MnB2 in P6/mmm by vdW-DF2 -> density of states within about 0.4 eV of the Fermi level 0.241 states/eV per atom, largest spin moment on one atom 2.318 μB; vs expt.: ordered moment = 2.6 μB (for Mn, by neutron diffraction)
InCuO in P21/m, at 4.5 GPa by MS1 -> density of states within about 0.4 eV of the Fermi level 0.164 states/eV per atom
C4H10Br2AuN10 in P-1 by PBEsol+D3(BJ) -> density of states within about 0.4 eV of the Fermi level 0.104 states/eV per atom
C18H8N4Te2 in C2/m, external pressure of 1 GPa by LDA -> density of states within about 0.4 eV of the Fermi level 0.167 states/eV per atom
Sn7Ge4C in P3m1 by HSE06 -> density of states within about 0.4 eV of the Fermi level 0.131 states/eV per atom
In3AgNi8 in P-6m2 by r²SCAN (remark: doubtful: the average over energy may be far from the value at the Fermi level itself, and can even change the other way) -> density of states within about 0.4 eV of the Fermi level 0.954 states/eV per atom
Bi2TaPO10 in Fmmm, external pressure of 8 GPa by SCAN -> density of states within about 0.4 eV of the Fermi level 0.250 states/eV per atom
CoAg7 in I4/mmm by LDA -> density of states within about 0.4 eV of the Fermi level 0.750 states/eV per atom, largest spin moment on one atom 1.511 μB